Computed values

According to DFT (PBEsol), Al<sub>2</sub>ZnSc<sub>3</sub> (space group P4/mmm) ((110) plane strained biaxially by -3%) has a density of electronic states g(E) within roughly 0.2 eV on either side of the Fermi level of 0.565 states/eV per atom, a ΔE vs. the undeformed cell of 21.92 meV atom⁻¹ and an average in-plane normal stress (+ tensile, − compressive) of -6.702 GPa. At the SOGGA level, L12 AlNi<sub>3</sub> (+3.6% biaxial (110) strain at constant perpendicular cell length) shows a density of electronic states g(E) within roughly 0.2 eV on either side of the Fermi level of 0.946 states/eV per atom, a mean Fermi speed of 2.286 10⁵ m/s, a spin polarization ratio near the Fermi energy of -44.65 %, a maximum spin magnetic moment on a single atom of 0.260 μ_B, a ΔE vs. the undeformed cell of 38.45 meV atom⁻¹ and an average in-plane normal stress (+ tensile, − compressive) of 14.79 GPa. As measured, unstrained AlNi3 (cubic Cu3Au type (L1_2), Pm-3m) has an ordered moment of 0.075 μB (for Ni, magnetisation).